First-principles data

With PBEsol, we obtain for CsRbO (F-43m) (-0.5% (001) biaxial strain) (remark: doubtful) a hole effective mass (harmonic mean over directions) of 2.320 m₀. With LDA, we obtain for PbCdH4 (P4/mmm) a lowest zone-centre optic mode frequency (negative when imaginary) of -723.2 cm⁻¹. With PBEsol, we obtain for In2GaSb2Bi (Imm2) (uniaxial strain ε = -3% along [001]) a longest center-to-vertex distance in the Ga coordination polyhedron of 2.747 Å and an average lateral strain of 1.122 %. With PBE, we obtain for KYSn2O6 (P4/mmm) a computed minimum direct band gap of 2.258 eV. With r2SCAN, we obtain for ordered Mg0.5Hg0.5In2S4 (F-43m) a unit cell dimension a of 10.87 Å, a ρ of 4.860 g/cm³, a ⟨dNN⟩ of 2.547 Å, a shortest center-to-vertex distance in the Mg coordination polyhedron of 2.490 Å and a longest center-to-vertex distance in the Mg coordination polyhedron of 2.490 Å. Calculations on strontium stannate (P4/mbm) with HSE06@PBE yield a computed band-gap energy of 3.7 eV. In experiments on SrSnO3 (Pnma), the band gap is 3.9 eV (powder, 295 K, UV-Vis-NIR reflectance). With PET-OMAD-S (machine-learned potential), we obtain for ordered Si0.5Sn0.5 (P-3m1) a bulk modulus K of 53 GPa. Calculations on NiO (P42/mmc) with LDA (VWN) yield a computed band-gap energy of 0.0 eV. Measurements on NiO (rocksalt (cubic), Fm-3m) find a band gap of 4.3 eV. With r2SCAN+D3(BJ), we obtain for moschelite (mercury(I) iodide) (I4/mmm) a unit cell dimension a of 4.939 Å, a c-axis length of 11.77 Å, a ρ of 7.576 g/cm³, a ⟨dNN⟩ of 2.697 Å and a minimum distance from Hg to any other atom of 2.626 Å. In experiments on it, a = 4.92, c = 11.61 Å (tetragonal) and the density is 7.7 g/cm³ (tetragonal, X-ray density). Calculations on ordered ZrS1.5Se0.5 (P3m1) with PBE+D3(BJ) yield an average volume per atom of 22 Å³ per atom. With PBE, we obtain for V6Ni16GeSi6 (Fm-3m) a highest spin moment of any atom of 0.980 μ_B. With r2SCAN, we obtain for cubic silver niobium oxide (in the NaNbO3 lattice) a ⟨dNN⟩ of 2.137 Å and an Ag-site bond length averaged over the 12 nearest neighbours of 2.790 Å.